DFT results

formula & space group & case & expt. & method & remark & result \\
\hline
H$_{2}$Mg$_{2}$SiO$_{5}$ & Cm & - & - & HSE06@PBE & - & theoretical maximum gap around the Fermi energy 6.157 eV; theoretical E$_{LUMO}$ − E$_{HOMO}$ 6.157 eV \\
rhombohedral GeSe & - & - & GeSe (Pnma): band gap = 1.0 eV (single crystal, optical absorption) & PBE0@PBE & - & theoretical maximum gap around the Fermi energy 1.069 eV; theoretical E$_{LUMO}$ − E$_{HOMO}$ 1.069 eV \\
TaW7N8 & Pm & neutral W vacancy (site 1 of 7), 32-atom cell, from the pure elements & - & r2SCAN+D3(BJ)-ATM+SOC & doubtful: it includes the strain energy of another functional's geometry & E$_{f}$ -2.55 eV \\
Si$_{3}$Ge & P-4m2 & - & - & LDA & - & Debye characteristic temperature from elastic data 537.6 K \\